Calculated properties

We ran PBEsol on L12 GaFe3 and found that its volumetric mass density is 8.320 g/cm3, its average nearest-neighbour interatomic distance is 2.558 Å, its a-axis length is 3.618 Å and its Ga-site bond length averaged over the 12 nearest neighbours is 2.558 Å. In the lab, it shows a = 3.679 Å (diffraction). We ran r²SCAN on WMo3N4 (space group P63mc) (+1% biaxial strain in the (0001) plane) and found that its cell volume per atom is 10.2 Å³/atom.